Calculated properties

crystal	symmetry	theory	result	measured
PbYbCuSe₃	No. 62	DFT (r2SCAN)	Yb-projected spin moment magnitude from a calculation with spin-orbit coupling 0.45 μB	-
RbHg₂BSe₄	No. 23	r2SCAN+rVV10	size of the B NMR quadrupolar coupling CQ 0.148 MHz; max. NQR freq. (B) 0.074 MHz; zz component of the Se electric-field-gradient tensor in its principal axis system -35.6 ×10²¹ V/m²; η of the EFG at Se 0.65	-
Ag3BiSe3	R-3	r2SCAN+rVV10	zz component of the Ag electric-field-gradient tensor in its principal axis system -5.60 ×10²¹ V/m²; η of the EFG at Ag 0.90; zz component of the Bi electric-field-gradient tensor in its principal axis system 3.94 ×10²¹ V/m²; η of the EFG at Bi 0.00; size of the Bi NMR quadrupolar coupling CQ 40.2 MHz; max. NQR freq. (Bi) 6.71 MHz	-
BaSr₂Pt₉	No. 166	DFT (r2SCAN)	bulk modulus B 146 GPa	-
AgAlI₄	No. 82	DFT (r2SCAN)	r2SCAN-calculated gap in the absence of spin-orbit effects 3.58 eV	-
Pt₉Sn₂Bi	No. 123	DFT (r2SCAN)	reflectance (λ = 450 nm) 60 %; reflectance (λ = 550 nm) 60 %; reflectance (λ = 633 nm) 62 %; reflectance (λ = 650 nm) 62 %	-
CsMnP	P4/nmm	r2SCAN+rVV10	cell volume per atom 26 Å^3/atom	volume = 26.67 Å³/atom (diffraction)
MnCo₂	No. 164	DFT (r2SCAN)	first-neighbor distance r(Co–Co) 2.43 Å; closest Mn–Co contact distance 2.49 Å	-